DFT results

| formula | space group | theory | remark | result | experiment |
|---|---|---|---|---|---|
| β-K2SO4-type Tl2SeO4 | - | revTPSS | it relaxed far from the starting structure | lattice parameter a 7.970 Å; lattice constant b 5.843 Å; c-axis length 11.482 Å | a = 7.927, b = 6.086, c = 10.934 Å (291 K, diffraction, on the paper's own axes) |
| hcp Tc | P63/mmc | rev-vdW-DF2 | - | lattice parameter a 2.740 Å; c-axis length 4.384 Å | a = 2.735, c = 4.388 Å (hcp, 99Tc isotope) |
| Li2EuGeS4 | I-42m | r2SCAN+D3 | - | lattice parameter a 6.498 Å; c-axis length 7.601 Å | a = 6.545, c = 7.696 Å (tetragonal, 173 K) |
| clathrate-I Ba4Au3Ge20 | - | BLYP | - | lattice parameter a 11.246 Å | a = 10.797 Å (clathrate type I, 298 K) |
| tetragonal WSi2 | I4/mmm | r2SCANh | - | lattice parameter a 3.204 Å; c-axis length 7.787 Å | a = 3.2, c = 7.81 Å (C11b) |
| β-RuP4 | P-1 | LAK | - | lattice parameter a 4.777 Å; lattice constant b 7.247 Å; c-axis length 7.614 Å; lattice angle α 111.14 deg; lattice angle β 90.39 deg; γ 100.47 deg | a = 4.713 Å (diffraction, on the paper's own axes) |
| Zr5Ge3 | P63/mcm | vdW-DF3-opt2 | - | lattice parameter a 8.052 Å; c-axis length 5.582 Å | a = 8.029, c = 5.594 Å (D8_8) |
| half-Heusler LiZnN | - | SCAN | - | lattice parameter a 4.856 Å | a = 4.89 Å (C1 type, ordered) |
| HoIr | Pm-3m | GGA-PBEsol | - | lattice parameter a 3.360 Å | a = 3.383 Å (diffraction) |
| LuNiSi3 | Cmmm | optB88-vdW | - | lattice parameter a 3.915 Å; lattice constant b 20.858 Å; c-axis length 3.910 Å | - |
| demicheleite-(I) (BiSI) | - | HSEsol | - | lattice parameter a 8.499 Å; lattice constant b 4.124 Å; c-axis length 10.382 Å | a = 8.513, b = 4.176, c = 10.262 Å (powder X-ray diffraction, on the paper's own axes) |
| InCl3 | C2/m | revPBE | it relaxed far from the starting structure | lattice parameter a 6.692 Å; lattice constant b 11.591 Å; c-axis length 8.328 Å; lattice angle β 104.73 deg | a = 6.415, b = 11.09, c = 6.292 Å (229.99 K, X-ray diffraction, on the paper's own axes) |
| UB4 | P4/mbm | r2SCAN+D4 | - | lattice parameter a 7.073 Å; c-axis length 3.994 Å | a = 7.075, c = 3.979 Å (UB4 type, X-ray diffraction) |
| CsBa2SnS4Cl | P21/c | PBE0 | - | lattice parameter a 10.017 Å; lattice constant b 8.918 Å; c-axis length 12.703 Å; lattice angle β 91.04 deg | - |
| K2Mg(CO3)2 | R-3m | rev-vdW-DF2 | - | lattice parameter a 5.177 Å; c-axis length 17.125 Å | a = 5.154, c = 17.288 Å (single crystal, synchrotron single-crystal XRD) |
| LaNiO2 | P4/mmm | revTPSS | - | lattice parameter a 3.939 Å; c-axis length 3.348 Å | a = 3.958, c = 3.363 Å (infinite-layer tetragonal, 300 K, powder XRD) |
| full-Heusler Rh2MnSn | - | r2SCAN+D4 | - | lattice parameter a 6.233 Å | a = 6.252 Å (L21, 298 K) |
| K2AgIn3Se6 | C2/c | vdW-DF3-opt2 | - | lattice parameter a 11.702 Å; lattice constant b 11.700 Å; c-axis length 21.323 Å; lattice angle β 98.17 deg | - |
| BaAl4Se7 | Pc | r²SCAN | - | lattice parameter a 7.684 Å; lattice constant b 6.572 Å; c-axis length 14.829 Å; lattice angle β 121.00 deg | - |
| Gd3Ga5O12 | Ia-3d | HSE06 | - | lattice parameter a 12.380 Å | a = 12.383 Å (cubic, single crystal) |
| WOCl4 | I4 | rev-vdW-DF2 | - | lattice parameter a 8.487 Å; c-axis length 3.896 Å | a = 8.48, c = 3.99 Å |
| UO2 | Fm-3m | HSEsol | - | lattice parameter a 5.418 Å | a = 5.48 Å (fluorite, X-ray diffraction) |
| BaAg2SnS4 | I222 | r²SCAN | - | lattice parameter a 6.860 Å; lattice constant b 7.244 Å; c-axis length 8.232 Å | a = 6.885, b = 7.122, c = 8.136 Å (single crystal, single-crystal X-ray diffraction, on the paper's own axes) |
| perovskite SmCrO3 | - | r²SCAN | - | lattice parameter a 5.526 Å; lattice constant b 7.638 Å; c-axis length 5.343 Å | a = 5.488, b = 7.626, c = 5.354 Å (powder, X-ray diffraction, on the paper's own axes) |
| lawsonite (CaAl2Si2O7(OH)2·H2O) | Cmcm | revPBE | - | lattice parameter a 5.952 Å; lattice constant b 9.011 Å; c-axis length 13.338 Å | a = 5.852, b = 8.797, c = 13.126 Å (296 K, diffraction, on the paper's own axes) |
| C14 TiCr2 | P63/mmc | PBE+D3 | - | lattice parameter a 4.830 Å; c-axis length 7.736 Å | a = 4.932, c = 7.961 Å (MgZn2 type (C14), high-temperature form) |
| orthorhombic SiSe2 | Ibam | GGA-PBE | - | lattice parameter a 6.624 Å; lattice constant b 11.261 Å; c-axis length 5.933 Å | a = 6.003 Å (quoted from Pearson's Handbook, on the paper's own axes) |
| orthorhombic LaGaO3 | - | r2SCAN0 | - | lattice parameter a 5.464 Å; lattice constant b 7.730 Å; c-axis length 5.490 Å | a = 3.875 Å (perovskite, on the paper's own axes) |
| cubic SiB6 | - | vdW-DF-cx | - | lattice parameter a 4.134 Å | a = 4.13 Å (diffraction) |
| defect chalcopyrite ZnGa2S4 | I-4 | OFR2 | - | lattice parameter a 5.268 Å; c-axis length 10.340 Å | a = 5.274, c = 10.44 Å (thiogallate) |
| V2CAs MAX phase | - | r2SCAN0 | - | lattice parameter a 3.082 Å; c-axis length 11.072 Å | a = 3.11, c = 11.3 Å (MAX phase) |
| MnGa4 | Im-3m | r2SCAN+D3 | - | lattice parameter a 5.540 Å | a = 5.596 Å (cubic PtHg4 type, 300 K, powder X-ray diffraction) |